{"compound": "Cu3Sn", "space_group": "P63/mmc", "expt.": "Cu3Sn (ε): formation enthalpy = -31 kJ/mol, or -0.081 eV/atom (298 K)", "method": "PET-OMat-S (machine-learned potential)", "formation energy [eV per atom]": -0.01}
{"compound": "ZnCdC2N4", "space_group": "P-3m1", "system": "3:3 superlattice", "method": "r²SCAN", "median ħω of optical transitions [eV]": 7.382}
{"compound": "HfNbSi2C4", "space_group": "Pm", "system": "1:1 superlattice", "method": "WC", "density of electronic states g(E) within roughly 0.4 eV on either side of the Fermi level [states/eV per atom]": 0.285}
{"compound": "Ba2La4FeCo", "space_group": "R3m", "system": "1:1 superlattice", "method": "r²SCAN", "mean atomic volume [Å³ per atom]": 36.7}
{"compound": "KRbGd2Se2S2", "space_group": "Pm", "system": "2:2 superlattice", "method": "r²SCAN", "magnetic moment [μB/atom]": 1.75}
{"compound": "CdPbZr6", "space_group": "P4/nmm", "system": "2:2 superlattice", "method": "MS1", "remark": "doubtful: it includes the strain energy of another functional's geometry", "formation energy [eV per atom]": -0.19}
{"compound": "BaSrNi2Sn2", "space_group": "Cm", "system": "1 + 1 superlattice", "method": "r²SCAN", "density of electronic states g(E) within roughly 0.4 eV on either side of the Fermi level [states/eV per atom]": 0.542}
{"compound": "La2Au2AlInGa4", "space_group": "Pmm2", "system": "1:1 superlattice", "method": "r²SCAN", "mean atomic volume [Å³ per atom]": 21.3}
{"compound": "TaCoMo", "space_group": "Imma", "system": "1 + 1 superlattice", "method": "EAM (force field)", "mean atomic volume [Å³ per atom]": 15.4}
{"compound": "CeAuGe", "space_group": "P6_3mc", "method": "HSE06", "magnetic moment [μB/atom]": 0.34}
{"compound": "MgZnSi", "space_group": "Pmmn", "system": "2 + 2 superlattice", "method": "PBEsol", "ΘD (elastic) [K]": 385.9}
{"compound": "Zr8Rh2FeNi", "space_group": "P422", "system": "1:1 superlattice", "method": "MGGAC", "density of electronic states g(E) within roughly 0.4 eV on either side of the Fermi level [states/eV per atom]": 1.137}
{"compound": "CoPdSi2", "space_group": "Pmn21", "system": "2 + 2 superlattice", "method": "MACE-MPA-0 (machine-learned potential)", "bulk elastic modulus [GPa]": 163}
{"compound": "Y4PTeSe2", "space_group": "P2/m", "method": "MACE-MPA-0 (machine-learned potential)", "mean atomic volume [Å³ per atom]": 25.2}
{"compound": "Pb2HfZrO6", "space_group": "Amm2", "system": "1:1 superlattice", "method": "LAK", "remark": "doubtful: it includes the strain energy of another functional's geometry", "formation energy [eV per atom]": -2.87}
{"compound": "CsCl-type RhIn", "space_group": "Pm-3m", "expt.": "volume = 16.32 Å³/atom (diffraction)", "method": "MACE-MPA-0 (machine-learned potential)", "mean atomic volume [Å³ per atom]": 17.0}
{"compound": "Cu3Al", "space_group": "Pmmn", "method": "PBEsol", "density of electronic states g(E) within roughly 0.4 eV on either side of the Fermi level [states/eV per atom]": 0.306}
{"compound": "NbVTe4", "space_group": "P-3m1", "system": "4 + 4 superlattice", "method": "rev-vdW-DF2", "computed energy band gap [eV]": 0.00}
{"compound": "Hf2RhAu3", "space_group": "P4mm", "method": "LDA", "computed energy band gap [eV]": 0.00}
{"compound": "HfZrN", "space_group": "P2/m", "method": "PBEsol", "density of electronic states g(E) within roughly 0.4 eV on either side of the Fermi level [states/eV per atom]": 0.709}
{"compound": "RbZnAs", "space_group": "P6_3/mmc", "method": "LDA", "mean atomic volume [Å³ per atom]": 26.4}
{"compound": "MoWAg2CuAl3", "space_group": "Pm", "system": "2:2 superlattice", "method": "r²SCAN", "remark": "doubtful: the average over energy may be far from the value at the Fermi level itself, and can even change the other way", "density of electronic states g(E) within roughly 0.4 eV on either side of the Fermi level [states/eV per atom]": 0.550}
{"compound": "AgAuAl2", "space_group": "P-1", "system": "2:2 superlattice", "method": "HSE06", "mean atomic volume [Å³ per atom]": 17.0}
{"compound": "CsScCdS3", "space_group": "Cmcm", "method": "r²SCAN", "remark": "doubtful: two programs disagree under PBEsol", "harmonic mean of the directional hole effective masses [m₀]": 0.649}